| Compound | Symmetry | Case | experiment | Method | Remark | Result |
|---|---|---|---|---|---|---|
| AlCoB | P4/nmm, #129 | - | - | DFT-PBEsol | - | formation energy -0.32 eV per atom |
| W3VC4 | Cmm2, #35 | - | - | DFT-PBEsol | - | lowest optical phonon at the zone centre (negative if imaginary) 170.2 cm⁻¹; electron-phonon coupling constant λ 0.382; electrons' mean free path at 300 K 7.580 nm |
| CrNiP | P-62m | - | CrNiP (Pnma): net moment 0.272 μB/atom (with 9.7% by weight of a second CrNiP phase, at 4.2 K, from an Arrott plot of magnetisation, on a polycrystal) | HSEsol | - | net magnetic moment 1.02 μB per atom |
| Ga6PAs4Sb | P3m1 | - | - | DFT (LDA) | - | formation energy -0.27 eV per atom |
| HfSeH2 | R-3m, #166 | -3% biaxial strain in (0001), no Poisson relaxation | - | HSE06+D3 | without LO-TO splitting | highest zone-center phonon frequency 1554 cm⁻¹ |
| KHI2 | I4/mcm | - | - | PET-OMat-S (machine-learned potential) | - | lowest optical phonon at the zone centre (negative if imaginary) 32.84 cm⁻¹ |
| Au3AgNi2 | P4/mmm, #123 | - | - | EAM (force field) | - | lowest optical phonon at the zone centre (negative if imaginary) 50.33 cm⁻¹ |
| MgTiNi4 | F-43m, #216 | at the lattice parameters of MgHfNi4 | - | DFT-r2SCAN | - | electron-phonon coupling constant λ 0.189; electrons' mean free path at 300 K 5.406 nm |